monoclinic Pb4ZnCuO6 in C2/m, No. 12, on the lattice of Ba4ZnCuO6 | SevenNet-l3i5 (machine-learned potential) (remark: without LO-TO splitting) | maximum zone-center phonon frequency (no LO-TO splitting) 630 cm^-1
rhombohedral K2BaSrI6 in R3, No. 146 | DFT-r2SCAN | lowest q = 0 optical phonon frequency ν_opt (minus sign if imaginary) 28.00 cm^-1 | average ε∞ 2.904 | static refractive index n(0) averaged over directions 1.704 | birefringence Δn (ne − no) 0.000
orthorhombic MgZn3Se3Te in Amm2, No. 38 | r2SCAN+D3(BJ) (remark: doubtful: it includes the strain energy of another functional's geometry) | formation energy per atom -0.89 eV atom⁻¹
orthorhombic Si3Se4 in Pbam, No. 55, +1.6% uniaxial strain along [010] | DFT-r2SCAN | lowest q = 0 optical phonon frequency ν_opt (minus sign if imaginary) 18.40 cm^-1
orthorhombic Ag8CuNi in Cmmm, No. 65, -3% biaxial strain in the (001) plane | DFT-PBEsol | cell volume per atom 15.1 Å³ per atom
zinc-blende gallium antimonide in F-43m, No. 216, +2% biaxial strain in the (001) plane, other dimensions held | DFT-r2SCAN (remark: without LO-TO splitting) | maximum zone-center phonon frequency (no LO-TO splitting) 212 cm^-1 [experimental value: unstrained GaSb (zinc blende, F-43m): highest zone-centre phonon 225.6 cm⁻¹ (Raman scattering)]
orthorhombic K2AgF3 in Immm, No. 71 | DFT-PBEsol | electron effective mass 0.57 m_e
cubic Li12BiSb3 in Pm-3m, No. 221 | MACE-MPA-0 (machine-learned potential) | cell volume per atom 18.0 Å³ per atom